According to WC, B20 RuGe (space group P213) (remark: without LO-TO splitting) has a highest Γ-point phonon frequency of 303 cm⁻¹.
According to r2SCAN+D3(BJ)-ATM, AgCdInSe3 (space group Cm) (remark: doubtful: the gap is so narrow that the bands may be inverted) has a harmonic average of the effective mass of holes over crystal directions of 0.127 m0.
At the r²SCAN level, K2OsO2Br3Cl (space group Fmm2) shows an enthalpy of formation of -1.36 eV/atom.
At the SCAN+rVV10 level, hcp titanium shows a calculated E_gap of 0.00 eV. Measurements on Ti (P63/mmc) find a band gap of 0 eV (a metal, no gap).
According to PBEsol, GaB3As2PSb (space group Cm) has a ΘD (elastic) of 516.1 K.
According to r²SCAN, ordered Si0.5Ge0.25Sn0.25 (space group Pmm2) has an average volume per atom of 24.0 A^3/atom.
At the PBEsol level, Au2InScSe3S (space group P1) (remark: doubtful) shows a mean high-frequency relative permittivity of 11.78 and a n_avg (long-wavelength limit, mean over directions) of 3.432.
At the HSE06 level, AuCrSe2 (space group R3m) shows a calculated E_gap of 0.62 eV.
According to LDA, ReFeCo (space group P3m1) has a density of electronic states g(E) within roughly 0.2 eV on either side of the Fermi level of 1.522 states/eV per atom, a mean carrier speed at the Fermi energy of 2.774 10⁵ m/s, a spin polarization ratio near the Fermi energy of -9.26 % and a maximum site-projected spin moment of 1.418 μB.
At the CAM-B3LYP level, BaSr2ZnSi2O8 (space group P-3m1) shows an elastic constant C33 of 258.8 GPa, an elastic constant C44 of 46.62 GPa, a VRH Poisson's ratio of 0.297, an isotropic aggregate VP of 6.035 km/s, an aggregate shear-wave velocity VS of 3.240 km/s and a ΘD (elastic) of 454.8 K.
At the HSE06 level, dipotassium ditelluride (KTe) (space group P63/mmc) shows an average volume per atom of 42.8 A^3/atom. As measured, it has a volume of 42.70 Å³/atom (diffraction).
According to r²SCAN, NaPCO (space group R-3) (remark: doubtful) has an electron effective mass m* of 1.57 m0.
According to HSE06, ordered Mg0.5Hg0.25Zn0.25Te0.5S0.5 (space group Fmm2) has a calculated E_gap of 1.77 eV.
According to HISS, Pd5Ag3 (space group Cmmm) has an average volume per atom of 15.9 A^3/atom.
According to HLE16, ordered Mg0.5Cd0.25Zn0.25S (space group Amm2) has an electron effective mass m* of 0.33 m0.
At the r²SCAN level, ScAgTe2 (space group P-3m1) (remark: without LO-TO splitting) shows a highest Γ-point phonon frequency of 229 cm⁻¹.